formula  space group  system  theory  remark  result  expt.
Cr2 Hf1 In1  P4/mmm, #123  -  DFT-PBEsol  not the ground state  total magnetic moment per atom 1.11 μB per atom  -
C4H12Br4FeP  F-43m, #216  +1% isotropic strain within the (001) plane  HSE06+D3  -  average volume per atom 15.9 Å^3/atom  -
C15H10O2  P-1  at 4.5 GPa  HSE06+D3  -  maximum distance from C to its first-shell neighbors 1.468 Å; volumetric change -18.01 %  -
Ag6 Bi2 Cu1  P-62m, #189  -  DFT-PBEsol  -  formation enthalpy 0.15 eV/atom  -
Fe2S3 (iron sesquisulfide)  P-31c, #163  -  DFT-r2SCAN  doubtful  average volume per atom 14.7 Å^3/atom  -
Co1 Mg1 Mn1 Pt1  F-43m, #216  constrained to the MgMnRhPt lattice  DFT-r2SCAN  -  total magnetic moment per atom 1.32 μB per atom  -
Ge1 Ir2 Si3 Ti4  Cm, #8  -  r2SCAN+SOC  doubtful: it includes the strain energy of another functional's geometry  formation enthalpy -0.89 eV/atom  -
Au3 Co1 In2  P3m1, #156  -  DFT-HSE06  doubtful: it includes the strain energy of another functional's geometry  formation enthalpy 0.04 eV/atom  -
Pb2H2Cl4  P21/c  -  LAK  doubtful: it includes the strain energy of another functional's geometry  formation enthalpy -0.77 eV/atom  -
Ba1 O3 Sn2  C2/c, #15  -  mBEEF  doubtful  electron effective mass m* 0.60 m₀  -
Zn3N2 (trizinc dinitride)  Fmmm, #69  [001] axis strained uniaxially by -3.6%  DFT (LDA)  -  computed band gap 0.00 eV  Zn3N2 (cubic anti-bixbyite, Ia-3): optical gap 1.35 eV (film, optical transmittance and reflectance)
Al2 Ge1 Sn5 Ti4  Cm, #8  -  vdW-DF-C09  -  computed band gap 0.00 eV  -